DFT results

Crystal, Space group, System, measured, Method, Remark, Result
CdZn7S7Se, P3m1, -, -, DFT (r2SCAN), doubtful, κph ∥ c at room temperature 5.822 W/m·K
rhombohedral MgRh3Ca2, #166, -, -, DFT (r2SCAN), -, calculated density 6.180 g/cm³; mean nearest-neighbour (NN) spacing 2.789 Å; lattice parameter a 5.521 Å; c-axis lattice parameter 12.62 Å; average of the 6 shortest interatomic distances from the Mg site 2.639 Å
tetragonal Fe2Na2OTe2, #139, -, -, CHGNet 0.3.0 (machine-learned potential), -, volume per atom 20.7 Å³ per atom
B5Al3P5As3, P3m1, -, -, DFT-PBEsol, -, average DOS within approximately ±0.4 eV of the Fermi level 0.117 states/eV per atom; polycrystalline shear modulus in the Voigt-Reuss-Hill approximation 68.72 GPa; E_VRH 171.1 GPa; stiffness matrix element C11 201.8 GPa; stiffness matrix element C12 61.68 GPa; stiffness matrix element C13 44.83 GPa
cubic ordered Ge0.5Si2.5N4, #216, -1.6% uniaxial deformation along [111], -, hybrid DFT (HSE06), -, "computed smallest direct gap 4.645 eV; strain energy per atom 5.136 meV atom⁻¹; uniaxial stress (+ tensile, − compressive) -12.26 GPa"
AlVO4, Cmcm, -, -, DFT (r2SCAN), -, polycrystalline transverse sound velocity 4.541 km/s; Debye temperature from elastic constants 679.2 K
tetragonal ordered Al0.5In0.5N, #115, +2% uniaxial deformation along [100], -, DFT-PBEsol, -, frequency of the lowest Γ-point optical mode (negative values denote imaginary frequencies) 203.0 cm-1
tetragonal Al2CuAuSe4, #82, strained +1.12% in shear between [100] and [001], -, r2SCAN0, -, computed band gap 2.66 eV
triclinic ZnMgI3Br, #1, -, -, SCAN0, -, computed smallest direct gap 5.211 eV
orthorhombic SnPb4Te5, #71, -, -, DFT (LDA), -, volume per atom 31.7 Å³ per atom
cubic InRu2Ta, #225, -, -, DFT (r2SCAN), -, formation energy from the elements -0.43 eV/atom
YCu3AgZn2, Fmm2, -, -, PET-OMat-S (machine-learned potential), -, compression modulus 96 GPa
hexagonal AlAgO2, #194, "uniaxial [0001] strain of +3%, laterally clamped", -, PBEsol+D3(BJ), -, computed smallest direct gap 2.171 eV
triclinic AuPSe4, #2, -, -, HSE06+D3(BJ), -, volume per atom 26.7 Å³ per atom
tetragonal Zn3Mg2S4Se, #119, -, -, MACE-MPA-0+D3(BJ) (machine-learned potential), -, formation energy from the elements -1.05 eV/atom
monoclinic ZnBa2O3, #15, -, -, DFT (r2SCAN), without LO-TO splitting, maximum zone-center phonon frequency (no LO-TO splitting) 607 cm-1
hexagonal In3Co2Nb3, #189, -, -, DFT-PBEsol, without LO-TO splitting, maximum zone-center phonon frequency (no LO-TO splitting) 215 cm-1
wurtzite-derived Mg2PN3, -, -, "band gap 5.0 eV (powder, diffuse reflectance)", BLYP, -, computed band gap 3.68 eV
SnSi2, I41/amd, +1.6% biaxial strain in the (110) plane, -, PBEsol0, doubtful, computed smallest direct gap 1.144 eV
TaTiSi2As2, P4mm, -, -, DFT-PBEsol, -, volume per atom 15.5 Å³ per atom
CsY2TlS4, P-6m2, -, -, HLE16, -, computed smallest direct gap 3.430 eV
rhombohedral Mg3RbCs2H9, #166, -3% uniaxial deformation along [11-20], -, DFT-PBEsol, without LO-TO splitting, maximum zone-center phonon frequency (no LO-TO splitting) 1315 cm-1
hexagonal Al2CuAgO4, #187, +1% equibiaxial strain in (0001), -, DFT (r2SCAN), -, "frequency of the lowest Γ-point optical mode (negative values denote imaginary frequencies) 61.25 cm-1; lattice thermal conductivity at room temperature, averaged over x, y and z 34.95 W/m·K; lattice contribution to the thermal conductivity normal to the c axis at room temperature 37.66 W/m·K; κph ∥ c at room temperature 29.55 W/m·K; isotopically pure lattice thermal conductivity κ_pure at room temperature, averaged over x, y and z 35.33 W/m·K"
tetragonal Ni2TaSi2, #139, -, -, HSEsol, without LO-TO splitting, maximum zone-center phonon frequency (no LO-TO splitting) 577 cm-1
tetragonal LaSi2Al2, #139, -, -, DFT-PBEsol, -, compression modulus 87 GPa
orthorhombic Cr3VB2, #42, -, -, DFT (r2SCAN), -, volume per atom 9.5 Å³ per atom
orthorhombic Cu3Au3Ti2ZrHf3, #35, +2.4% uniaxial deformation along [001], -, CHGNet 0.3.0 (machine-learned potential), -, volume per atom 17.8 Å³ per atom
spinel Ni2GeO4, -, -, "ordered moment 2.2 μB (cubic, for Ni, 4.2 K)", PBEsol+SOC, -, maximum local spin moment 1.544 Bohr magnetons; highest atom-resolved orbital moment mL in absolute value 0.144 Bohr magnetons
monoclinic ScAlO3, #11, -, -, r2SCAN+rVV10, -, computed smallest direct gap 5.021 eV
WSiC2, R3m, -, -, DFT-PBEsol, -, Debye temperature from elastic constants 540.3 K
BaGa2Si2, P-3m1, on the lattice of BaAl2Si2, -, DFT (r2SCAN), -, out-of-plane (c-axis) ρλ product 67.47 10⁻¹⁶ Ω m²
monoclinic ZrHfCa2O6, #12, -, -, r2SCAN+D3(BJ), -, volume per atom 12.4 Å³ per atom